crystal & symmetry & case & functional & remark & result & expt. \\
\hline
CdZnTe2 (cadmium zinc telluride) & P3m1, trigonal & ε_biax = -1% in the (0001) plane & bond-order (force field) & - & volume 30.3 A^3/atom & - \\
Mn2OSeI2 & Pmm2, orthorhombic & - & DFT (LDA) & - & volume 23.2 A^3/atom & - \\
PbSnPAs & R3m, rhombohedral & - & DFT (LDA) & - & near-Fermi-level density of states (DOS, window half-width ≈ 0.2 eV) 0.413 states/eV per atom; Fermi-surface average of v_F 6.985 10⁵ m/s & - \\
ScZr3Al12 & P4mm & - & MACE-MPA-0 (machine-learned potential) & - & volume 17.2 A^3/atom & - \\
monoclinic ZrO2 & - & - & HSEsol & - & computed smallest direct gap 5.216 eV & smallest direct gap = 5.3 eV (monoclinic, electron energy loss spectroscopy) \\
CsRbSnCl6 (cesium rubidium tin chloride) & F-43m, cubic & - & hybrid DFT (HSE06) & - & computed band gap 3.91 eV & - \\
Ge2MoCrTe6 & - & 2D slab, biaxial in-plane strain ε = -2% & DFT (LDA) & - & computed band gap 0.00 eV & - \\
GaBO2S & Ima2, orthorhombic & - & PET-MAD-S 1.6 (machine-learned potential) & - & volume 13.4 A^3/atom & - \\
HfGe2SiO8 & Cmmm, orthorhombic & [010] axis strained uniaxially by +1.2% & DFT-PBEsol & - & a-axis lattice constant 6.231 angstrom; length of lattice vector b 6.470 angstrom; unit cell dimension c 5.862 angstrom; mass per unit volume 6.743 g cm⁻³; mean NN distance 1.867 angstrom; shortest Hf–neighbor distance in the first coordination shell 2.033 angstrom & - \\
rock-salt CsCl & Fm-3m, cubic & - & DFT-PBEsol & - & mass per unit volume 3.404 g cm⁻³; mean NN distance 3.450 angstrom; a-axis lattice constant 6.900 angstrom; mean distance d_avg of the 6 nearest atoms from the Cs site 3.450 angstrom & density = 3.23 g/cm³ (halite type, high-temperature phase), a = 7.11 Å (β (B1, rock-salt), high-temperature phase, above 730 K) \\
HgZnS2 (mercury zinc sulfide) & P2, monoclinic & [001] axis strained uniaxially by +2.4% & DFT-PBEsol & - & d_max from S to its first coordination shell 2.613 angstrom; mean transverse normal strain -0.909 % & - \\
SnGeTe2 & C2/m & R-3m order & RPBE & doubtful: it includes the strain energy of another functional's geometry & energy per atom referenced to the C2 atomic arrangement -1.659 meV/atom & - \\
B2AlP2As & P3m1, trigonal & - & GW (G0W0@PBE) & - & computed smallest direct gap 2.358 eV & - \\
BaSc2TiO6 (barium scandium titanium oxide) & R32, rhombohedral & - & rigid-ion Morse (force field) & without LO-TO splitting & highest phonon wavenumber at q = 0 (without LO–TO splitting) 862 cm⁻¹ & - \\
VSnSe4 (vanadium tin selenide) & - & 2D slab, +1% in-plane uniaxial strain perpendicular to the shortest lattice vector & DFT-PBE & - & work function Φ 5.39 eV & - \\
FeCoPd2 & Fm-3m & - & rSCAN & - & magnetization M 1.44 μB per atom & - \\